Computed values

PET-MAD-S 1.6+D3(BJ) (machine-learned potential) run on SnGe3 (P-6m2), -2% biaxial strain in the (0001) plane finished: V/N = 25.0 A^3/atom
SevenNet-l3i5 (machine-learned potential) run on Mg10TlGa (C2), -3% equibiaxial strain in (001) finished: V/N = 22.1 A^3/atom
EAM (force field) run on Fe4Ni (Fmmm), +1% equibiaxial strain in (001) finished: V/N = 11.8 A^3/atom
MEAM (force field) run on MnFe2Co2 (Fmmm) (remark: doubtful: it relaxed to a cell whose proportions differ from the given one's by over 8%) finished: V/N = 11.5 A^3/atom
DFT-PBE run on Mg2CdZn5O8 (R3m) finished: V/N = 12.8 A^3/atom
DFT-r2SCAN run on RuO2 (Pa-3) finished: V/N = 9.4 A^3/atom; vs observed: RuO2 (P42/mnm): volume = 10.45 Å³/atom (diffraction)
SevenNet-0 (machine-learned potential) run on WSi3C4 (P3m1) finished: V/N = 11.0 A^3/atom
PBE+D3(BJ) run on MoTaS3Se (P-6m2) finished: V/N = 18.7 A^3/atom
DFT-PBEsol run on SrAl2ZrO6 (I-42m) finished: V/N = 10.2 A^3/atom
DFT-PBEsol run on RbLaAsCl (R3m), +0.5% equibiaxial strain in (0001) finished: V/N = 33.0 A^3/atom
DFT-r2SCAN run on nickel tungsten oxide (P2/c), in the ferromagnetic phase finished: V/N = 10.6 A^3/atom; vs observed: NiWO4 (P2/c): volume = 10.65 Å³/atom (diffraction)
DFT-PBE run on IrNi3GeSi3 (Pm) finished: V/N = 13.2 A^3/atom
MACE-MPA-0 (machine-learned potential) run on tripotassium hexafluorocobaltate (Fm-3m), +1.5% equibiaxial strain in (001) finished: V/N = 18.1 A^3/atom
MACE-MPA-0 (machine-learned potential) run on Cu4Cd4AsP3 (P-43m) finished: V/N = 18.8 A^3/atom
DFT (LDA) run on Ga2AlAs2Sb (P3m1) finished: V/N = 24.1 A^3/atom
DFT-PBE run on CoPtGeSi (Pm), +0.75% equibiaxial strain in (001) finished: V/N = 14.5 A^3/atom
DFT (LDA) run on CoNi2Si6 (Immm) finished: V/N = 12.4 A^3/atom
DFT-PBEsol run on CaSnMoO6 (P312) finished: V/N = 13.3 A^3/atom
MACE-MPA-0 (machine-learned potential) run on Ti2N2O (Cc) finished: V/N = 10.7 A^3/atom
PBE+D3(BJ) run on PdS2 (Pbca) finished: V/N = 18.2 A^3/atom; vs observed: volume = 18.99 Å³/atom (diffraction)
DFT-PBE run on CaMg (Pm-3m) finished: V/N = 31.2 A^3/atom
vdW-DF run on AgNiSn2 (P-3m1) finished: V/N = 22.1 A^3/atom
MACE-MPA-0 (machine-learned potential) run on Ba2Au3Sb3O8 (R32) finished: V/N = 16.9 A^3/atom
GFN1-xTB (tight binding) run on In4As3Sb (Fmm2) finished: V/N = 29.7 A^3/atom
PET-OMat-S (machine-learned potential) run on PdNi3GeSi3 (Pm) finished: V/N = 13.3 A^3/atom
DFT-PBEsol run on AgAl (Pm), +1.5% equibiaxial strain in (001) finished: V/N = 16.5 A^3/atom; vs observed: unstrained AgAl (R-3m): volume = 17.18 Å³/atom (diffraction)
PET-OMAD-S (machine-learned potential) run on Ag5As (R32), +0.8% equibiaxial strain in (0001) finished: V/N = 17.0 A^3/atom
MACE-MPA-0 (machine-learned potential) run on Hf3TiO8 (P-43m) finished: V/N = 10.9 A^3/atom
LAK run on InGaAsSb (R3m) finished: V/N = 30.4 A^3/atom
rev-vdW-DF2 run on HfTiSe2Te2 (P3m1), -1% equibiaxial strain in (0001) finished: V/N = 26.2 A^3/atom
SevenNet-0 (machine-learned potential) run on Hf3GeO8 (Pmmm) finished: V/N = 12.0 A^3/atom
DFT-r2SCAN run on ZrP2 (Pnma), +3% uniaxial strain along [010] finished: V/N = 17.1 A^3/atom; vs observed: unstrained ZrP2 (Pnma): volume = 16.69 Å³/atom (diffraction)